Calculated properties

formula; symmetry; system; lab value; functional; result
HgCd2BeTe4; I-42m; -; -; G₀W₀@r²SCAN (with r²SCAN's spin-orbit coupling added); "calculated least direct gap by G0W0 with spin-orbit coupling 1.48 eV; calculated excess of the least direct gap over the band gap by G0W0 with spin-orbit coupling 0.00 eV"
Ti4N3; Cmmm; spin-orbit: if heavy; -; linear response in r²SCAN; electron-phonon coupling λ 0.45
ErCoGa; Pnma, No. 62; -; -; r2SCAN; "shear modulus 48 GPa; Young's modulus 122 GPa"
RbGe3As3; Pnma, No. 62; -; -; HSE06; calculated least direct gap 1.78 eV
tetragonal platinum(II) oxide; -; -; volume 12.34 Å³/atom (diffraction); r2SCAN; volume 13.0 Å³/atom
Sc7Ti4N12; P-1; (2-21) surface; -; PBEsol; surface energy 1.31 J/m2
Na5Ca4V4O16F; I-4; -; -; r2SCAN; volume 13.2 Å³/atom
CsKI2; P4/mmm; gap: G0W0; -; the Bethe-Salpeter equation (on r²SCAN's bands, from G0W0's gap); calculated photon energy of the first bright exciton (counted from G0W0's gap) 5.52 eV